Computed values

Formula & Space group & System & Functional & Calculated VBM–CBM gap [eV] & experiment \\
\hline
Ag4CGeS6 & Cm & - & hybrid DFT (HSE06) & 1.44 & - \\
SnSi7 & P-43m & - & hybrid DFT (HSE06) & 0.75 & - \\
rock-salt magnesium monosulfide(001) slab & - & d_slab = 12.9 Å & HSE06@PBE & 3.83 & - \\
SbScSe2Te & R3m & - & hybrid DFT (HSE06) & 0.77 & - \\
γ-InSe & R3m & sheet, 1 layer & hybrid DFT (HSE06) & 2.46 & InSe (layered, R3m): optical gap = 1.73 eV (few layers, 3 layers, 8 K, photoluminescence) \\
dithallium oxide & R-3m & atomically thin sheet, 4L & DFT (LDA) & 0.71 & - \\
Ba4HfZrSn2O12 & I4/mmm & - & DFT-PBE & 2.01 & - \\
GaIn2P3(100) slab & I-4m2 & d_slab = 4.0 Å & PBE+D3(BJ) & 1.54 & - \\
h-zirconium ruthenium phosphide(10-10) slab & P-62m & d_slab = 11.1 Å & DFT-PBE & 0.00 & bulk ZrRuP (P-62m): band gap = 0 eV (a metal, no gap) \\
C3Si2 & - & (001) surface slab, ≈8 Å thick, Si → Sn substitution at the outermost Si sites & DFT-PBE & 0.00 & - \\
ZrSSe & P3m1 & sheet, 5 layers & DFT (LDA) & 0.27 & bulk ZrSSe (alloy, P-3m1): band gap = 1.32 eV (optical absorption) \\
CaSeO3 & Pnma & - & HSE06@PBE & 5.58 & - \\